Simulation summary

Task: estimate the r2SCAN result for the LaZn3Si(110) surface (I4mm).
Answer: workfunction 3.62 eV

Task: estimate the r2SCAN+rVV10 result for the alpha-mercury(10-10) surface.
Answer: workfunction 4.35 eV
In experiments on Hg (solid, R-3m), the work function is 4.43 eV (polycrystal, 173 K).

Task: estimate the r2SCAN result for the Sc3ZnGa2(0001) surface (P-3m1).
Answer: workfunction 3.90 eV

Task: estimate the r2SCAN result for the hcp yttrium(10-10) surface (P63/mmc).
Answer: workfunction 3.30 eV
In experiments on Y (P63/mmc), the work function is 3.1 eV (photoelectric measurement).

Q: What does r2SCAN give for the HfCuGe2(102) surface (P4/nmm)?
A: The workfunction is 4.50 eV.

Q: What does r2SCAN+rVV10 give for the half-Heusler LuPtSb(100) surface?
A: The workfunction is 3.87 eV.

Q: What does r2SCAN give for the (10-17) surface of Nd2GaTe (R-3m)?
A: The workfunction is 3.84 eV.

Q: What does r2SCAN+rVV10 give for the CuZnZrTe3(20-1) surface (C2/m)?
A: The workfunction is 4.57 eV.

Task: estimate the r2SCAN+rVV10 result for the BaPd3Si(101) surface (Imma).
Answer: workfunction 2.54 eV

Task: estimate the r2SCAN result for the CoGaGe(012) surface (P21/m) (no spin).
Answer: workfunction 4.60 eV

Q: What does r2SCAN+D4 give for the Hf3Se2(10-12) surface (P63/mmc)?
A: The workfunction is 3.49 eV.

Q: What does r2SCAN give for the Hf3Ni5(111) surface (Cmcm) (no spin)?
A: The workfunction is 4.11 eV.

Task: estimate the r2SCAN+rVV10 result for the Co2AuTe4(111) surface (Fd-3m) (no spin).
Answer: workfunction 4.54 eV

Q: What does r2SCAN give for the Zr2Ge(101) surface (I4/mcm)?
A: The workfunction is 3.36 eV.

Q: What does r2SCAN give for the CoIr(213) surface (I41/amd)?
A: The workfunction is 4.88 eV.

Q: What does r2SCAN give for the Mo5C2(31-1) surface (C2/c)?
A: The workfunction is 3.71 eV.

Task: estimate the r2SCAN result for the low-temperature orthorhombic lanthanum cuprate(110) surface.
Answer: workfunction 3.08 eV

Task: estimate the r2SCAN result for a (001)-oriented surface of ScGe (scandium monogermanide) (Cmcm).
Answer: workfunction 3.70 eV

Task: estimate the r2SCAN result for the LaNiAsH(100) surface (P4/nmm) (no spin).
Answer: workfunction 3.27 eV

Task: estimate the r2SCAN result for the (10-10) surface of Ti2IrAl3 (P63/mmc).
Answer: workfunction 3.91 eV

Task: estimate the r2SCAN result for the (132) surface of ScTi4N6 (Cmcm).
Answer: workfunction 2.65 eV

Q: What does r2SCAN give for the AuCu3-type lanthanum tristannide(221) surface?
A: The workfunction is 3.63 eV.

Q: What does r2SCAN give for the Dy5Zn3(114) surface (I4/mcm)?
A: The workfunction is 3.30 eV.

Task: estimate the LDA result for the Sc2MgN(10-10) surface (P63/mmc).
Answer: workfunction 3.42 eV